tetragonal Co$_2$PuB$_2$ (space group #139) was studied in DFT-r2SCAN, where its bulk modulus equals 143 GPa. LiCrGeO4 (space group P4322) was studied in r²SCAN+U+rVV10, where its bulk modulus equals 153 GPa. Within r²SCAN+rVV10, trigonal InSiTe$_3$ (space group #162) is found to have a bulk modulus of 27 GPa. monoclinic Al$_3$ScN$_4$ (space group #8) was studied in r²SCAN+rVV10, where its bulk modulus equals 189 GPa. rock-salt ZnO (space group Fm-3m) was studied in r²SCAN+rVV10, where its bulk modulus equals 199 GPa. As measured, it has a bulk modulus of 202.5 GPa (powder, 300 K, high-pressure X-ray diffraction). Within DFT-PBEsol, orthorhombic Ti$_2$HfC$_3$ (space group #71) is found to have a bulk modulus of 257 GPa. Within r²SCAN+rVV10, monoclinic InCdLiSe$_3$ (space group #8) is found to have a bulk modulus of 40 GPa. Zr36AuGe17N18 (space group P-6m2) was studied in DFT-r2SCAN, where its bulk modulus equals 166 GPa. Within DFT-r2SCAN, cubic SnIn$_{31}$N$_{32}$ (space group #221) is found to have a bulk modulus of 184 GPa. Within r²SCAN+rVV10, cubic SbTe (space group #225) is found to have a bulk modulus of 58 GPa. NaPd3InSn (space group P3m1) was studied in DFT-r2SCAN, where its bulk modulus equals 88 GPa. Fe3GaAl2 (space group P63/mmc) was studied in DFT-r2SCAN, where its bulk modulus equals 115 GPa.